[DFT (r2SCAN)] Nb₃Si₂ (P4/mbm), -3% biaxial strain in the (110) plane: density of states within about 0.2 eV of the Fermi level = 0.647 states/eV per atom, energy relative to the unstrained cell = 38.17 meV/atom, mean in-plane stress, positive in tension = -12.99 GPa
[DFT (PBEsol)] dimanganese phosphide (I4/mcm): volume = 10.6 Å³ per atom [lab value: Mn2P (P-62m): volume 12.26 Å³/atom (diffraction)]
[r2SCAN+rVV10] W2CrMo (P4/mmm) (remark: doubtful: it includes the strain energy of another functional's geometry): energy of formation = 0.11 eV per atom
[DFT (r2SCAN)] SrCa₂MoN₄ (Pmn2₁), at 4 GPa: hole mass (harmonic mean over directions) = 2.325 m_e